Computed values

Within optB88-vdW, NbMo2 (space group I4/mmm) is found to have a density of electronic states g(E) within roughly 0.2 eV on either side of the Fermi level of 0.505 states/eV per atom, a Fermi-surface average of v_F of 7.503 10⁵ m/s, a Voigt–Reuss–Hill shear modulus of 95.64 GPa, a Hill Young's modulus E_H of 252.5 GPa, an elastic constant C11 of 409.2 GPa and an elastic constant C12 of 148.2 GPa. Within LAK, orthorhombic YScAl₂N₄ (space group Pmm2) is found to have a direction-averaged hole mass m_h (harmonic mean) of 0.441 m_e. trigonal TiNbAlC (space group P-3m1) (+1.2% uniaxial strain along [1-100]) was studied in PET-OMat-S (machine-learned potential), where its atomic volume equals 14.5 Å3/atom. Within DFT-r2SCAN, cubic Zn₃Sb₂ (space group Pn-3m) (at 4 GPa) is found to have a density of electronic states g(E) within roughly 0.2 eV on either side of the Fermi level of 0.179 states/eV per atom. Within LAK, trigonal SnSi₁₁ (space group P3m1) (remark: doubtful: it includes the strain energy of another functional's geometry) is found to have an E_f of 0.10 eV atom⁻¹. Within PET-MAD-S 1.6+D3(BJ) (machine-learned potential), hexagonal La₂SSe₂ (space group P-6m2) (-1.2% biaxial strain in the (10-10) plane) is found to have a ΔE vs. the undeformed cell of 1.940 meV per atom and an average in-plane normal stress (+ tensile, − compressive) of -0.725 GPa. orthorhombic tridymite (SiO₂) (space group C222₁) (-1% biaxial strain in the (001) plane) was studied in PET-OMAD-S (machine-learned potential), where its wavenumber of the lowest-lying optical phonon at the Brillouin zone centre (negative if imaginary) equals 39.92 cm⁻¹. Within DFT-PBEsol, Pb5Se3Te2 (space group C2/m) (+1% biaxial strain in the (001) plane) is found to have an atomic volume of 30.7 Å3/atom. trigonal CoAgSn₂ (space group P-3m1) was studied in DFT-PBE, where its E_f equals 0.14 eV atom⁻¹. rhombohedral Fe₂Co₂Pt (space group R3m) was studied in EAM (force field), where its B_0 equals 157 GPa. trigonal LiNbS₂ (space group P3m1) was studied in DFT (LDA) (remark: doubtful: it includes the strain energy of another functional's geometry), where its E_f equals -1.28 eV atom⁻¹. monoclinic HfZr₂Ti₃N₆ (space group Cm) (-3% biaxial strain in the (001) plane) was studied in DFT-PBEsol, where its density of electronic states g(E) within roughly 0.4 eV on either side of the Fermi level equals 0.335 states/eV per atom, its ΔE vs. the undeformed cell equals 40.05 meV per atom and its average in-plane normal stress (+ tensile, − compressive) equals -21.34 GPa. Within DFT-PBE, a 2D slab of ordered ReS₁.₅Se₀.₅ (remark: doubtful) is found to have a vacuum work function of 4.17 eV. monoclinic In₃GaSb₂Bi₂ (space group Cm) was studied in DFT (LDA) (remark: doubtful), where its density of electronic states g(E) within roughly 0.2 eV on either side of the Fermi level equals 0.038 states/eV per atom. Within PET-OMat-S (machine-learned potential), monoclinic HfZrSnGeO₈ (space group Pm) (-1.5% uniaxial strain along [001], other dimensions held) is found to have a ΔE vs. the undeformed cell of 2.185 meV per atom and an axial stress under uniaxial loading (tensile positive) of -3.905 GPa. Within GFN1-xTB (tight binding), trigonal Si₂CGe (space group P3m1) (-3.6% uniaxial strain along [0001]) is found to have a wavenumber of the lowest-lying optical phonon at the Brillouin zone centre (negative if imaginary) of 88.17 cm⁻¹. monoclinic YNbO₄ (space group P2₁) was studied in DFT-PBE, where its average electron effective mass equals 1.99 m_e. Within DFT-PBEsol, monoclinic Cd₂MnZnS₄ (space group Cm) is found to have a theoretical energy band gap of 0.93 eV. monoclinic ordered Ge₀.₂₅Si₀.₇₅O₂ (space group C2/m) (-2.4% biaxial strain in the (001) plane) was studied in DFT-PBEsol, where its atomic volume equals 8.0 Å3/atom. Within SevenNet-0 (machine-learned potential), SnZnSi2O6 (space group C2/c) is found to have an E_f of -2.20 eV atom⁻¹. Within PBE+D3(BJ), pyrite-type ZnSe₂ (space group Pa-3) is found to have an atomic volume of 20.5 Å3/atom. A 2D slab of WMo₂ReS₈ (+2.4% biaxial strain in its plane) was studied in PET-OMAD-S (machine-learned potential), where its ΔE vs. the undeformed cell equals 15.01 meV per atom and its average in-plane stress (tensile positive) equals 3.424 N/m. Measurements on NbOCl3 (P42/mnm) at ambient pressure find a volume of 23.40 Å³/atom (diffraction). NbOCl3 (space group P42/mnm) (at 1.5 GPa) was studied in rev-vdW-DF2, where its atomic volume equals 21.1 Å3/atom. Ba2Ag2PBi (space group P-6m2) was studied in DFT-PBEsol, where its Voigt–Reuss–Hill shear modulus equals 25.66 GPa, its Hill Young's modulus E_H equals 65.12 GPa, its elastic constant C11 equals 99.86 GPa, its elastic constant C12 equals 47.72 GPa, its elastic constant C13 equals 25.18 GPa and its elastic constant C33 equals 55.58 GPa.